Formula  Symmetry  Case  Theory  Remark  Result  expt.
NiAs-type NiTe  P63/mmc  -  r2SCAN  the magnetic order is undecided  largest atomic magnetic moment 0.46 Bohr magnetons; magnetization 0.00 T; magnitude of the spin polarisation of the Fermi-level density of states 0.00 %; E(lowest non-FM order) − E(FM) -2 meV per magnetic atom  -
CoAl5  I4/mcm  Cl interstitial defect  r2SCAN  -  single-atom chlorine binding energy in the host -0.76 eV; relaxation volume Ω_rel of an interstitial chlorine atom 18.1 Å³; change in total magnetic moment of the cell on adding one Cl atom 0.00 Bohr magnetons  -
Y3Ni13B2  P6/mmm  -  r2SCAN  -  theoretical density 7.74 g/cm³; energy above the lowest-energy combination of other phases 2 meV atom⁻¹; cohesive energy (E_coh) 5.14 eV per atom; DOS at E_F 0.51 per eV per atom  -
KCu3S2  C2/m  -  r2SCAN+rVV10  -  formation energy per atom -0.57 eV per atom  -
ZnInGaO4  R3m  start: HSE06  G0W0 from HSE06 (with r2SCAN's spin-orbit coupling added)  -  spin-orbit-corrected minimum direct gap from HSE06-based G₀W₀ 3.91 eV; minimum direct gap minus fundamental gap (G0W0 on HSE06, with spin-orbit coupling) 0.00 eV  -
Ta2Ni3Rh3  Pmmm  -  r2SCAN  -  magnetization M 0.00 μB/atom  -
Ge(TeO3)2  P21/c  -  r2SCAN  -  modulus of rigidity 25 GPa; elastic modulus (E) 62 GPa  -
VS3(10-2) surface  P21/m  -  r2SCAN+rVV10  may be polar  surface energy 0.42 J m-2  -
LiHg2AlTe4  Pmn21  -  r2SCAN+rVV10  -  atomic volume 32.2 Å³/atom  -
InGa3O6  Cm  -  HSE06  -  computed E_g 3.72 eV  In0.5Ga1.5O3 (alloy, monoclinic beta-Ga2O3 type (dominant), C2/m): band gap 4.55 eV (film)
La15YSi24O72  P1  -  r2SCAN  -  formation energy per atom -3.35 eV per atom  -
ZrTe3  P21/m  -  rev-vdW-DF2  -  atomic volume 29.1 Å³/atom  volume 28.95 Å³/atom (293 K, diffraction)
BaTaO3  Pm-3m  -  r2SCAN  -  formation energy per atom -3.14 eV per atom  -
VMo2C2  R-3m  -  r2SCAN  -  bulk modulus B 293 GPa  -
Sc8Al7CrF48  R-3  -  r2SCAN  -  atomic volume 13.4 Å³/atom  -
Fe2Co  Cmcm  -  r2SCAN  -  atomic volume 11.5 Å³/atom  -
MgGa2GeN4  I-42m  Ag interstitial defect  a hydrogen-like model (on r2SCAN's band mass)  a hydrogen-like estimate  donor ionization energy ΔE_D from the conduction band edge 0.03 eV  -
Ti6Ge5(010) surface  Ibam  -  r2SCAN  -  surface energy 1.59 J m-2  -
rock salt TaC  Fm-3m  -  r2SCAN  -  elongation of the equilibrium morphology 1; Wulff shape flatness 1; proportion of the equilibrium particle surface occupied by the dominant facet type 100 %; average surface energy γ_avg of the Wulff particle 1.679 J m-2; formation energy ΔE_f for a 5 nm crystallite -0.514 eV per atom  TaC (phase not stated): mean surface energy 1.29 J/m² (1373 K)
CsAuTe2Se(010) surface  C2/c  -  r2SCAN+rVV10  -  ionisation energy 4.18 eV  -
TaPt2  Cmcm  (010) surface  r2SCAN  -  surface energy 1.94 J m-2  -
ZrPd2Cu  I4/mmm  -  r2SCAN  -  modulus of rigidity 63 GPa; elastic modulus (E) 169 GPa  -
alpha-Si3N4  P31c  (0001) surface  band alignment in G0W0 (on r2SCAN's bands)  -  ionisation potential of the most stable crystal face from one-shot GW 8.40 eV; electron affinity χ of the lowest-energy surface from G_0W_0 1.39 eV  Si3N4 (amorphous): electron affinity 2.1 eV
Ag2CdGeS4  Pc  -  HSE06  -  magnetization M 0.00 μB/atom  -